First-principles data

Compound	Space group	measured	Functional	Remark	E_form [eV/atom]
GdRbSiSe4	P2_12_12_1	-	PBE+U	-	-1.51
Mo2NbS3Se3	P3m1	-	PBE+D3(BJ)	-	-0.90
Zr5CrN6	Pmmm	-	optB88-vdW	doubtful: it includes the strain energy of another functional's geometry	-1.72
ordered Ge2.5Si0.5N4	I-4	-	PET-OMAD-S (machine-learned potential)	-	-0.32
Ba2Bi2Se5	P-3m1	-	rev-vdW-DF2	-	-1.10
CuNaCs2O2	C2/m	-	MACE-MPA-0 (machine-learned potential)	-	-1.10
Ag4PdCoSn2	Pm	-	DFT (PBE)	doubtful: it relaxed to a cell whose proportions differ from the given one's by over 8%	0.04
AlGaCu2O4	C2/m	-	DFT (PBEsol)	-	-1.74
ZnNa2Te2	P2_1/c	-	SevenNet-l3i5 (machine-learned potential)	-	-0.76
KLaHf2O6	I-42m	-	DFT (PBEsol)	-	-3.29
hexagonal nickel(II) selenide	-	NiSe (phase not stated): formation enthalpy -74.893 kJ/mol	DFT-LDA	doubtful: it includes the strain energy of another functional's geometry	-0.28
In2ZrN2S2	P-6m2	-	RPBE	doubtful: it includes the strain energy of another functional's geometry	-0.27
Ge3Si2C3	P3m1	-	DFT (PBE)	-	0.43
ordered PbSi0.5Ge1.5	Cm	-	DFT (r2SCAN)	-	0.20
Ta2LiNaO6	R3	-	DFT (PBEsol)	doubtful: it includes the strain energy of another functional's geometry	-2.72
InGaAsBi	Cm	-	DFT (PBEsol)	-	-0.05
VTaN2	Imm2	-	DFT (PBEsol)	-	-1.36
PtTe	R-3m	-	DFT (PBE)	doubtful: it includes the strain energy of another functional's geometry	-0.33
Hf2NbZrSi4	Pmmm	-	DFT (PBEsol)	-	-0.53
V2Na5O6	P-31m	-	PBE+U	-	-1.80
SnBa6SiO10	I-42m	-	DFT (PBEsol)	-	-2.64
CdHgZnSe3	Imm2	-	PW91	doubtful: it includes the strain energy of another functional's geometry	-0.49
ordered Si0.375Ge0.625	Pm	-	PET-OMAD-S (machine-learned potential)	-	0.01
thallium(I) hexafluorosilicate	Fm-3m	-	SCAN	-	-2.79
Sn4Ni3Ru	R3	-	PET-OMat-S (machine-learned potential)	-	-0.06
SnNi4Li3O8	P-1	-	PBE+U	-	-1.67
TaVGe4	Pmc2_1	-	DFT (r2SCAN)	-	-0.11
GeBiIn3Te7	P3m1	-	r2SCAN+rVV10	doubtful: it includes the strain energy of another functional's geometry	-0.27
Pb2HfTiO6	P4mm	-	DFT (PBEsol)	-	-2.54
ordered GaP0.25Sb0.75	Pmm2	-	DFT-LDA	doubtful: it includes the strain energy of another functional's geometry	-0.16
hexagonal antiperovskite Ba3NBi	-	-	PBE+D3	doubtful: it includes the strain energy of another functional's geometry	-0.86
YBCO (YBa2Cu3O7)	-	formation enthalpy -2660 kJ/mol (solution calorimetry)	DFT (PBEsol)	-	-1.87